- ε-Ti2N [P42/mnm], +2.4% uniaxial strain along [110]: r2SCAN calculated band gap 0.0 eV
- aluminum arsenide, +1.5% (110) biaxial strain, out-of-plane dimension fixed: GW (G0W0@LDA) calculated band gap 1.8 eV; vs measured: unstrained AlAs (F-43m): band gap 2.2 eV (298 K)
- scandium indium nitride (ScInN2) [P-4m2], [001] axis strained uniaxially by +2.4%: r2SCANh calculated band gap 2.3 eV
- In4Sb3As [P-43m]: PBEsol calculated band gap 0.0 eV
- silver(I) iodide [Fm-3m]: PBE0 calculated band gap 2.0 eV; vs measured: AgI (phase not stated): band gap 2.8 eV (direct)
- Pt-Au compound PtAu [P4/mmm]: optB88-vdW calculated band gap 0.0 eV; vs measured: Au0.5Pt0.5 (alloy): band gap 0 eV (metallic, no gap)
- defect chalcopyrite cadmium indium telluride [I-4]: HSE06@PBE calculated band gap 1.5 eV; vs measured: band gap 1.15 eV (indirect)
- wurtzite ZnO [P63mc], -0.5% biaxial strain in the (0001) plane: PBEsol calculated band gap 0.7 eV; vs measured: unstrained ZnO (wurtzite, P63mc): band gap 3.2 eV
- rutile germanium oxide [P4_2/mnm], pressure: 4 GPa: PBE calculated band gap 1.4 eV; vs measured: GeO2 (rutile, P42/mnm) at ambient pressure: band gap 4.68 eV
- cubic strontium fluoride, -3.6% (001) biaxial strain, out-of-plane dimension fixed: PBE+D3(BJ) calculated band gap 7.2 eV
- fluorite calcium fluoride, +1.5% strain along [001], no Poisson relaxation: PBEsol calculated band gap 7.1 eV; vs measured: unstrained CaF2 (Fm-3m): band gap 11.8 eV
- K8Te3Se [Pm-3m]: PBEsol+D3(BJ) calculated band gap 2.3 eV
- B2NP [P-4m2], [001] axis strained uniaxially by -0.5%: PBEsol calculated band gap 0.3 eV
- sodium mercury oxide (Na2HgO2) [I4/mmm], under biaxial strain of -4.5% in the (001) plane: HSE06@PBE calculated band gap 2.9 eV
- half-Heusler hafnium nickel tin [F-43m]: LDA calculated band gap 0.4 eV; vs measured: band gap 0.22 eV (half-Heusler, approximate, undoped)
- aluminum, under biaxial strain of +0.75% in the (001) plane: r2SCAN calculated band gap 0.0 eV; vs measured: unstrained Al (Fm-3m): band gap 0 eV (a metal, no gap)